r²SCAN gives VPd6In (space group P4/mmm) a density of states within about 0.2 eV of the Fermi level of 0.618 states/eV per atom, a spin polarisation near the Fermi level of 37.88 % and a largest spin moment on one atom of 1.514 μB. AM05 gives Co2PtNi3 (space group P3m1) (remark: doubtful: it includes the strain energy of another functional's geometry) a formation energy of 0.1 eV/atom. GGA-PBEsol gives Ba2ScBiZr2O9 (space group Cmmm) a median energy of the optical transitions of 6.056 eV. rVV10 gives phenanthrene (C14H10) (at 1.5 GPa) (remark: without LO-TO splitting) a highest zone-center phonon of 3149 cm-1. Experiment gives C14H10 (P21) at ambient pressure a highest zone-centre phonon of 3088 cm⁻¹ (295 K, Raman scattering). HSE predicts that BaSrTiRuO6 (space group F-43m) (+4.5% uniaxial strain along [111]) has a magnetic moment of 0.2 μB/atom. r²SCAN predicts that Ba5As2OTe (space group P4/mmm) has a volume of 36 Å³/atom. HSE06+D3(BJ) gives Ti4Ta4TeSe3 (space group I4mm) (on the lattice of Hf4Ta4TeSe3) a density of states within about 0.4 eV of the Fermi level of 0.479 states/eV per atom. PET-OMat-S (machine-learned potential) gives RuCu3Al5 (space group I-4m2) a volume of 16 Å³/atom.